Computed values

[RS-DDH] β-InSe [P63/mmc], +1% uniaxial strain along [11-20], other dimensions held: calculated band gap = 1.2 eV [measured: InSe (P63/mmc): band gap 1.34 eV (as the energy of the lowest free exciton, at 17 K, by optical absorption, on a single crystal)]
[PBEsol+DMFT] FeTiF6 [P-1], cell parameters taken from MnTiF6: calculated band gap = 2.3 eV
[r²SCAN] AgLaRu2Ge2 [P4mm]: average volume per atom = 19 A^3/atom
[rVV10] Cu2TeI6 [R-3]: calculated lowest direct band-gap energy E_dir = 0.863 eV
[r²SCAN] ordered Mg0.5Zn0.5O [P4/mmm], under 15 GPa pressure: average volume per atom = 9 A^3/atom
[r²SCAN] NbVCl6 [I4/mmm] (remark: not the ground state): E_form = -1.4 eV atom⁻¹
[LDA] Al6PAs4Sb [P3m1]: effective mass of electrons = 0.39 m_0
[rVV10] ordered SnPbSTe0.5Se0.5 [Pm]: softest optical mode frequency at q = 0 (negative if unstable) = 21.64 1/cm